Ga2Al2TeSe3 (space group P3m1, No. 156); SCAN0; theoretical largest energy gap near the Fermi level 2.188 eV; theoretical gap between the highest occupied and lowest unoccupied levels 2.188 eV
RuSi4P4 (space group P1, No. 1); HISS; theoretical largest energy gap near the Fermi level 2.596 eV; theoretical gap between the highest occupied and lowest unoccupied levels 2.596 eV [expt.: optical gap 1.9 eV (at an unstated temperature, by diffuse reflectance)]
Zn3Al2Zr3N8 (space group Cm, No. 8); TASK; theoretical largest energy gap near the Fermi level 2.492 eV; theoretical gap between the highest occupied and lowest unoccupied levels 2.492 eV
delafossite cuprous aluminate (space group R-3m, No. 166), Ga at the Cu position (Ga_Cu), 1 out of 7; DFT-HSE06; theoretical largest energy gap near the Fermi level 1.732 eV; theoretical gap between the highest occupied and lowest unoccupied levels 1.732 eV
magnesium tin nitride (space group Pna21, No. 33), vanadium at the Sn position, 1 out of 8; PBE0 (remark: doubtful); theoretical largest energy gap near the Fermi level 1.930 eV [expt.: undoped MgSnN2 (alloy, Fm-3m): band gap 2.3 eV]
Ruddlesden-Popper strontium orthotitanate (space group I4/mmm, No. 139), Sn at the Ti position (Sn_Ti), 1 out of 5; DFT-HSE06; theoretical largest energy gap near the Fermi level 3.975 eV; theoretical gap between the highest occupied and lowest unoccupied levels 3.975 eV [expt.: undoped Sr2TiO4 (I4/mmm): band gap 3.5 eV (powder, UV-Vis against BaSO4)]
CsC2O2 (space group C2/m, No. 12), neutral O-site vacancy (V_O), calculated in a cell of 40 atoms; DFT-HSE06 (remark: doubtful: it relaxed to a cell whose proportions differ from the given one's by over 8%); theoretical largest energy gap near the Fermi level 3.744 eV; theoretical gap between the highest occupied and lowest unoccupied levels 3.744 eV
Rb2AgBr3 (space group Pnma), Hg substituting for Ag, 1 in 8; DFT-HSE06 (remark: doubtful: a missing or small moment may come from starting with too little spin, or none); theoretical largest energy gap near the Fermi level 2.034 eV; theoretical gap between the highest occupied and lowest unoccupied levels 0.000 eV
Ga3BP4 (space group P-4m2), Hg substituting for Ga (site 2 of 2), 1 in 12; TASK (remark: doubtful); theoretical largest energy gap near the Fermi level 0.782 eV
HfSSe (space group P3m1), neutral Hf vacancy (site 5 of 5), 45-atom cell; r2SCAN+D3(BJ); theoretical largest energy gap near the Fermi level 0.651 eV; theoretical gap between the highest occupied and lowest unoccupied levels 0.651 eV
Ba2CaSnSe4 (space group P2/m, No. 10); DFT-HSE06; theoretical largest energy gap near the Fermi level 2.223 eV; theoretical gap between the highest occupied and lowest unoccupied levels 2.223 eV
Ga5AlAs3Sb3 (space group Cm, No. 8), Se at the As position (Se_As) (site 3 of 3), 1 out of 9; DFT-r2SCAN; theoretical largest energy gap near the Fermi level 0.588 eV; theoretical gap between the highest occupied and lowest unoccupied levels 0.000 eV
LiH3NI (space group P21, No. 4); TASK; theoretical largest energy gap near the Fermi level 6.956 eV; theoretical gap between the highest occupied and lowest unoccupied levels 6.956 eV
Cu4TiTe4 (space group I-42m, No. 121), neutral Ti-site vacancy (V_Ti), calculated in a cell of 36 atoms; M06-SX; theoretical largest energy gap near the Fermi level 0.779 eV; theoretical gap between the highest occupied and lowest unoccupied levels 0.000 eV; total magnetic moment per cell 1.959 Bohr magnetons; largest local spin magnetic moment μ_spin 0.197 Bohr magnetons
LaAgOSe (space group P4/nmm, No. 129); DD-r2SCANH; theoretical largest energy gap near the Fermi level 2.561 eV; theoretical gap between the highest occupied and lowest unoccupied levels 2.561 eV
digallium pentatelluride (space group I4/m, No. 87), Pb at the Te position (Pb_Te) (4-fold site), 1 out of 20; DD-r2SCANH; theoretical largest energy gap near the Fermi level 1.497 eV; theoretical gap between the highest occupied and lowest unoccupied levels 1.497 eV [expt.: Ga2Te5 (I4/m): smallest direct gap 1.36 eV (film, optical absorption corrected for scattering)]
K2SrZn2S4 (space group C2/m, No. 12), Sb at the S position (Sb_S) (3-fold site), 1 out of 24; HSEsol; theoretical largest energy gap near the Fermi level 1.604 eV; theoretical gap between the highest occupied and lowest unoccupied levels 1.032 eV; total magnetic moment per cell 1 Bohr magnetons; largest local spin magnetic moment μ_spin 0.345 Bohr magnetons
Cd2ZnSSe2 (space group Pm, No. 6), neutral Cd-site vacancy (V_Cd) (site 2 of 4), calculated in a cell of 48 atoms; DFT-PBEsol (remark: doubtful: the moment doesn't fit the electron count, so bands are partly filled on this k-mesh); theoretical largest energy gap near the Fermi level 0.677 eV; theoretical gap between the highest occupied and lowest unoccupied levels 0.000 eV
InGa2Al2N5 (space group I4mm); r2SCAN+SOC; theoretical largest energy gap near the Fermi level 0.814 eV; theoretical gap between the highest occupied and lowest unoccupied levels 0.814 eV
magnesium cyanamide (space group R-3m, No. 166); HSE06+SOC; theoretical largest energy gap near the Fermi level 5.055 eV; theoretical gap between the highest occupied and lowest unoccupied levels 5.055 eV
RbVBr3 (space group P63/mmc), neutral Rb vacancy, 30-atom cell; DFT-HSE06; theoretical largest energy gap near the Fermi level 2.520 eV; total magnetic moment per cell 17 Bohr magnetons; largest local spin magnetic moment μ_spin 2.461 Bohr magnetons
Mg2Cd3HgTe6 (space group P-4m2, No. 115), neutral Mg self-interstitial (Mg_i), calculated in a cell of 24 atoms; DFT-HSE06; theoretical largest energy gap near the Fermi level 0.423 eV; theoretical gap between the highest occupied and lowest unoccupied levels 0.423 eV
quadruple perovskite CaCu3Mn4O12 (space group Im-3), neutral O vacancy, 40-atom cell; DFT-HSE06 (remark: doubtful); theoretical largest energy gap near the Fermi level 0.842 eV; theoretical gap between the highest occupied and lowest unoccupied levels 0.000 eV; total magnetic moment per cell 20 Bohr magnetons; largest local spin magnetic moment μ_spin 3.442 Bohr magnetons
CsZn2BO3Cl2 (space group R32); HISS; theoretical largest energy gap near the Fermi level 6.495 eV; theoretical gap between the highest occupied and lowest unoccupied levels 6.495 eV